Simulation summary

crystal & symmetry & case & method & remark & calculated VBM–CBM gap [eV] & measured \\
\hline
sodium lithium iodide (Na4LiI5) & R-3m & - & HSE06 hybrid DFT & - & 4.70 & - \\
Sr2Au6In & Fm-3m & - & TPSS & - & 0.00 & - \\
Al2GeS & I-42d & at 4 GPa & HSE06 hybrid DFT & - & 1.68 & - \\
Mg2SrBa3Si4O14 & Cm & +3% [010] uniaxial strain, lateral dimensions fixed & HSE06 hybrid DFT & - & 6.04 & - \\
SnFeLaBaO6 & Pc & FM spin arrangement & M06-2X & - & 7.22 & - \\
C5H7N11O6 & P-1 & at 0.5 GPa & HSE06+D3(BJ) & - & 3.02 & - \\
1T-TiSe2 & - & +0.75% uniaxial deformation along [11-20] & HSE06+D3(BJ) & - & 0.00 & unstrained TiSe2 (P-3m1): band gap = 0.07 eV \\
SnCa2GeO6 & I4/m & - & HSE06 hybrid DFT & - & 3.90 & - \\
SnCuLiMgSTe3 & P1 & - & AM05 & - & 0.54 & - \\
Co2LiIO6 & R3 & under biaxial strain of +1.5% in the (10-10) plane & N12-SX & doubtful: the k-points may have missed a band edge, or a crossing of bands & 2.32 & - \\
VB & I41/amd & at 10 GPa & HSE06 hybrid DFT & - & 0.00 & VB (Cmcm) at ambient pressure: band gap = 0 eV (metallic, no gap) \\
cobalt aluminum germanide (Co4Al3Ge) & Pmmm & - & WC & - & 0.00 & - \\
2H-ZnS & - & shear strain of +3.6% between the [1-100] and [11-20] directions & r2SCAN+D3(BJ) & - & 2.79 & unstrained ZnS (2H, P63mc): band gap = 3.91 eV (2 K, gap at Gamma) \\
ScOI & C2/m & - & HSE06+D3(BJ) & - & 3.10 & - \\
titanium vanadium telluride (Ti2VTe4) & P-1 & under biaxial strain of +1.6% in the (001) plane & DFT (PBEsol) & - & 0.00 & - \\
B2Br3I3 & Pm & under an applied pressure of 6 GPa & DD-RSH-CAM & - & 3.65 & - \\
intermetallic InBi & P4/nmm & (110)-plane biaxial strain: +2.4%, cell clamped out of plane & r2SCAN+D3(BJ) & - & 0.00 & - \\
Rb2PuO2Cl4 & C2/m & - & r2SCAN meta-GGA & - & 1.33 & - \\
hafnium zirconium selenide (Hf4ZrSe10) & - & 2D sheet, +3% equibiaxial in-plane strain & GW (G0W0@PBEsol) & - & 2.17 & - \\
Mn4SiC2As & P-6m2 & - & r2SCAN meta-GGA & not the ground state & 0.00 & - \\
CsBiSSe & R3m & +1.6% biaxial strain in the (0001) plane, other dimensions held & HSE06 hybrid DFT & - & 1.61 & - \\
lead molybdenum oxide (Pb3MoO6) & C2/m & - & HSE06 hybrid DFT & - & 1.99 & - \\
perovskite InLaO3 & - & - & HSE06@PBE & - & 4.25 & - \\
C2H6Zn & P2_1/c & under an applied pressure of 3 GPa & HSE06+D3 & - & 5.54 & - \\
Nb4InGaC2 & P-6m2 & -2.4% biaxial strain in the (0001) plane, other dimensions held & r2SCAN meta-GGA & - & 0.00 & - \\
Ba3NiO4 & R-3c & +2% uniaxial strain along [0001] & PBEsol+DMFT & - & 3.06 & - \\
intermetallic TiRhAgAl & I-4m2 & - & HSE12s & - & 0.00 & - \\
intermetallic UNiSn5 & P4/mmm & - & HSE06 hybrid DFT & - & 0.00 & - \\
Ba2SOCl2 & C2 & on the lattice of Ca2SOCl2 & HSE06+D3 & - & 3.30 & - \\
Ag2PbSiO4 & I-4 & at 12 GPa & evGW@r2SCAN & - & 2.27 & - \\
iron iridium copper germanide (Fe4IrCuGe2) & P-4m2 & - & HISS & - & 0.00 & - \\
intermetallic Ni6ZnIn & P-6m2 & treated as non-magnetic & r2SCAN meta-GGA & - & 0.00 & - \\